Simulation summary

Compound	Space group	System	Functional	Remark	Result	experiment
Ni₃Ag₆InSb	Cm	+0.5% uniaxial strain along [010]	r²SCAN	-	electronic density of states near the Fermi level (within about 0.4 eV) 0.488 states/eV per atom	-
Fr₄K₂ICl₅	P-3m1	at 6 GPa	SCAN+rVV10	-	hole conductivity effective mass (directional harmonic mean) 1.161 m₀	-
VPd₃	P6₃/mmc	-	SevenNet-0 (machine-learned potential)	-	polycrystalline shear modulus in the Voigt-Reuss-Hill approximation 39.69 GPa; polycrystalline Young's modulus (Hill) 110.5 GPa; elastic constant C11 240.8 GPa; elastic constant C12 144.1 GPa; elastic constant C13 126.2 GPa; elastic constant C33 251.4 GPa	VPd3 (I4/mmm): shear modulus 75.5 GPa (ultrasonic sound velocities at 10 MHz)
Al₄SnSb₂Se	I-42m	-	MACE-MPA-0 (machine-learned potential)	without LO-TO splitting	highest-frequency Γ mode without LO–TO splitting 290 1/cm	-
Co₃BSn	Pm-3m	+2.25% shear strain between [001] and [110]	v2-sregTM	-	electronic density of states near the Fermi level (within about 0.2 eV) 0.703 states/eV per atom	-
B2Al3InN6	P1	-	PET-OMAD-S (machine-learned potential)	-	bulk modulus 213 GPa	-
BaBiSe₂F	P4/nmm	+0.5% uniaxial strain along [110]	HSE06	-	strain averaged over the two transverse directions -0.157 %	-
Sb4Te3	R-3m	-	SCAN+rVV10	-	atomic volume 31 Å³ per atom	volume 31.50 Å³/atom (293 K, diffraction)
Rb₂TiF₅	P4/mmm	-	SevenNet-l3i5 (machine-learned potential)	-	elastic constant C44 6.60 GPa; ν_VRH 0.309; polycrystalline longitudinal sound velocity 3.061 km/s; polycrystalline transverse sound velocity 1.609 km/s; θD from elastic constants 195.1 K	-
SrAl2O4	P21/m	-	r²SCAN	-	atomic volume 11 Å³ per atom	SrAl2O4 (P21): volume 13.71 Å³/atom (diffraction)
FeNi₇B₄	Cmm2	-	PBEsol	-	polycrystalline longitudinal sound velocity 7.195 km/s; polycrystalline transverse sound velocity 3.732 km/s; θD from elastic constants 609.1 K	-
wurtzite-derived Mg₂PN₃	-	+1.2% biaxial strain in the (100) plane	DD-r2SCANH	-	calculated minimum direct band gap 6.797 eV	-
LaYbH₂O₄	Pm	-1.6% biaxial strain in the (100) plane	HSE06	4f levels left out	calculated band-gap energy 5.5 eV	-
Al₂Ge₂TeSe	P2/m	-	rev-vdW-DF2	-	formation energy -0.4 eV atom⁻¹	-
ScRhH6	R-3m	on the lattice of YRhH6	r²SCAN	-	⟨dNN⟩ 1.736 angstrom; mean bond length between the Sc site and its 12 nearest neighbours 2.416 angstrom	-
SbScO₃	R3m	-	HSE06	-	formation energy -2.5 eV atom⁻¹	-
Mg₂SbP₃	Cmc2₁	-	PET-OMat-S+D3(BJ) (machine-learned potential)	-	atomic volume 24 Å³ per atom	-
LaPd₂Al₂	P4/nmm	+1.5% biaxial strain in the (001) plane	PBEsol	-	minimum optical phonon frequency ω_min at the Γ point (imaginary modes negative) 42.21 1/cm	-
Fe₂Mn	P-3m1	-	HSE06	doubtful: it includes the strain energy of another functional's geometry	formation energy 0.6 eV atom⁻¹	-
Na₂MnF₆	P-31m	spins alternating (11-20) planes	r2SCANh	-	atomic volume 12 Å³ per atom	-
BaCo₂Cl₆	P-31m	-	HSE06	-	net magnetic moment μ 0.7 Bohr magnetons per atom	-
Zr2TiHfS8	P-3m1	-	HSE06	doubtful: it includes the strain energy of another functional's geometry	formation energy -1.6 eV atom⁻¹	-
SrInVF₆	P312	-	SevenNet-l3i5 (machine-learned potential)	-	bulk modulus 23 GPa	-
SrCa₂Cu₉	R-3m	-	PBEsol	-	mass per unit volume 6.461 g/cm3; ⟨dNN⟩ 2.618 angstrom; cell length a 5.166 angstrom; cell length c 24.68 angstrom; d_avg (Cu site to first-shell neighbours) 2.549 angstrom	-